Computed values

Crystal, Symmetry, Theory, Cell volume per atom [Å³ per atom], measured
RbCuSe, P6₃/mmc, r²SCAN+rVV10, 25.5, -
rock-salt LiH, -, DFT-r2SCAN, 8.0, volume = 8.16 Å³/atom (diffraction)
NaHg₂InO₄, P3̄m1, DFT-r2SCAN, 15.9, -
Cs2Nb3ReO12, R3, DFT-r2SCAN, 16.0, -
Li₄BaCaPt₄, P4/mmm, DFT-r2SCAN, 19.4, -
NaAlF4, P21/m, DFT-r2SCAN, 11.1, "NaAlF4 (Cmcm): volume = 11.86 Å³/atom (293 K, diffraction)"
YTe₇, Pm3̄m, DFT-r2SCAN, 32.8, -
AlPO₄, C222₁, r²SCAN+rVV10, 13.7, AlPO4 (P3121): volume = 12.89 Å³/atom (diffraction)